Computed values

Calculations on CaBaS₂ (space group R3̄m) with r2SCAN yield a r2SCAN gap without the coupling of 2.46 eV.
With r2SCAN, we obtain for K₃SeBrF₆ (space group P4/mbm) a r2SCAN gap without the coupling of 4.49 eV.
Calculations on AgSbSeS (space group R3m) with r2SCAN yield a r2SCAN gap without the coupling of 1.34 eV.
With r2SCAN, we obtain for CaGeS2 (space group P21/m) a r2SCAN gap without the coupling of 1.20 eV.
Calculations on α-cesium fluorosulfite with r2SCAN yield a r2SCAN gap without the coupling of 4.98 eV.
Calculations on Ag₂NaFrPo₂ (space group P3̄m1) with r2SCAN yield a r2SCAN gap without the coupling of 0.24 eV.
With r2SCAN, we obtain for thallium(I) nitrite (space group P3₁21) a r2SCAN gap without the coupling of 1.86 eV.
Calculations on Ta₂CaK₂O₇ (space group I4/mmm) with r2SCAN yield a r2SCAN gap without the coupling of 2.59 eV.
Calculations on C₁₈H₆F₁₀ (space group P1̄) with r2SCAN yield a r2SCAN gap without the coupling of 1.80 eV.
Calculations on InBiBa₂O₆ (space group Pn3̄) with r2SCAN yield a r2SCAN gap without the coupling of 0.46 eV.
Calculations on C₁₀H₂₂MgN₄O₁₆P₄ (space group P1̄) with r2SCAN yield a r2SCAN gap without the coupling of 4.69 eV.
Calculations on CsC₃N₃Se₃ (space group C2/c) with r2SCAN yield a r2SCAN gap without the coupling of 1.72 eV.
Calculations on N₈H₈NaRhO₁₂ (space group Fm3̄) with r2SCAN yield a r2SCAN gap without the coupling of 3.06 eV.
With r2SCAN, we obtain for Mg₂Ag₃SbO₆ (space group P3₁12) a r2SCAN gap without the coupling of 1.45 eV.
Calculations on CdLiRbCl₄ (space group P2₁/m) with r2SCAN yield a r2SCAN gap without the coupling of 4.23 eV.
Calculations on GaSiSe (space group R-3m) with r2SCAN yield a r2SCAN gap without the coupling of 1.18 eV.
With r2SCAN, we obtain for LaSi₃N₅ (space group P2₁2₁2₁) a r2SCAN gap without the coupling of 3.70 eV. When it is measured, the optical gap is 4.5 eV (as the onset of absorption, at an unstated temperature, by diffuse reflectance).
With r2SCAN, we obtain for C8H6ClN3O (space group P-1) a r2SCAN gap without the coupling of 3.50 eV.
With r2SCAN, we obtain for C₁₂H₁₀O₄S₂ (space group P1̄) a r2SCAN gap without the coupling of 2.18 eV.
Calculations on filled beta-cristobalite-type TaCsN₂ (space group Fd3̄m) with r2SCAN yield a r2SCAN gap without the coupling of 2.52 eV. Measurements on TaCsN2 (Fd-3m) find a band gap of 2.2 eV (powder, diffuse reflectance).
With r2SCAN, we obtain for Ag4HfSe4 (space group I-42m) a r2SCAN gap without the coupling of 1.29 eV.
With r2SCAN, we obtain for tetraphosphorus hexaoxide (space group P2₁/m) a r2SCAN gap without the coupling of 3.90 eV.
With r2SCAN, we obtain for RhAcH₆ (space group R3̄m) a r2SCAN gap without the coupling of 2.69 eV.
Calculations on LaS₂H (space group P2₁/m) with r2SCAN yield a r2SCAN gap without the coupling of 2.80 eV.
With r2SCAN, we obtain for SnBi₂SrS₆ (space group R3) a r2SCAN gap without the coupling of 1.35 eV.
Calculations on CaCd2P2 (space group P-3m1) with r2SCAN yield a r2SCAN gap without the coupling of 1.34 eV. In experiments on CaCd2P2 (P-3m1), the band gap is 1.58 eV (powder, photoluminescence).
Calculations on PaNaK₂Se₄ (space group P2/m) with r2SCAN yield a r2SCAN gap without the coupling of 1.46 eV.
With r2SCAN, we obtain for Sr₂RaP₂ (space group P3̄m1) a r2SCAN gap without the coupling of 1.74 eV.
Calculations on lead scandium antimonate (space group C2/c) with r2SCAN yield a r2SCAN gap without the coupling of 3.24 eV.
With r2SCAN, we obtain for sulvanite (VCu₃S₄) a r2SCAN gap without the coupling of 1.19 eV. When it is measured, the band gap is 1.3 eV (infrared absorption edge).
Calculations on C₁₇H₁₈N₂S₂ (space group P1̄) with r2SCAN yield a r2SCAN gap without the coupling of 3.45 eV.
Calculations on Bi₄As₂Se₃ (space group P3̄m1) with r2SCAN yield a r2SCAN gap without the coupling of 0.51 eV.